{"compound": "chromium vanadium tungsten nitride Cr₂VWN₄", "space_group": "P3m1", "method": "PBEsol+DMFT", "largest lasting moment of a d shell in the paramagnet [μB]": 0.275, "largest instantaneous moment of a d shell [μB]": 1.921, "mass enhancement of the quasiparticles": 1.239}
{"compound": "intermetallic Fe₃Sn", "space_group": "P6₃/mmc", "lab value": "saturation moment per atom 1.7 μB (single crystal, 2 K, SQUID magnetometry)", "method": "DFT-PBEsol", "net moment [μB/atom]": 1.64}
{"compound": "iridium gallium oxide IrGa₂O₆", "space_group": "Pnnm", "system": "+1% uniaxial strain along [100]", "method": "DFT-PBEsol", "volume [Å³/atom]": 10.9}
{"compound": "rubidium potassium lithium arsenide RbKLiAs", "space_group": "P2₁/m", "method": "PET-OMat-S (machine-learned potential)", "energy of formation [eV/atom]": -0.44}
{"compound": "intermetallic Sc₄Au₃Cu", "space_group": "P4/mmm", "method": "DFT (LDA)", "density of states within about 0.2 eV of the Fermi level [states/eV per atom]": 0.790}
{"compound": "TiPtS3Se", "space_group": "Pm", "method": "r²SCAN+rVV10", "volume [Å³/atom]": 20.0}
{"compound": "AsCl₃Zn₃", "space_group": "Pm", "method": "DFT-r2SCAN", "energy of formation [eV/atom]": -0.96}
{"compound": "InPTeZn", "space_group": "R3m", "method": "N12", "elastic constant C13 [GPa]": 30.76, "elastic constant C33 [GPa]": 109.6, "elastic constant C44 [GPa]": 24.15, "Poisson's ratio (Hill average)": 0.284, "longitudinal speed of sound in a polycrystal [km/s]": 4.263, "transverse speed of sound in a polycrystal [km/s]": 2.341}